Simulation summary

Calculations on Ti3Cr2N5 in C2/m with GGA-PBEsol yield a lattice constant a of 9.582 Å, a lattice constant b of 2.963 Å, a c of 7.195 Å, a mass density of 5.910 g/cm^3, an average nearest-neighbor distance ⟨d_NN⟩ of 2.047 Å and a conventional unit-cell parameter β of 119.1 deg. Calculations on D023 ZrAl3 in I4/mmm with r²SCAN yield a lattice constant a of 3.998 Å and a c of 17.21 Å. When it is measured, a = 4.009, c = 17.261 Å (diffraction). With rev-vdW-DF2, we obtain for BAs in P-6m2 a lattice constant a of 3.388 Å and a c of 7.374 Å. Calculations on P substituting for O (site 5 of 6) in Mg2CdZn3O6 in P3m1 (1 in 18) with GGA-PBE yield a lattice constant a of 3.339 Å, a c of 16.55 Å, a ⟨d_NN⟩ (dopant site, 4-fold coordination) of 2.416 Å and a volume change per atom of 2.497 %.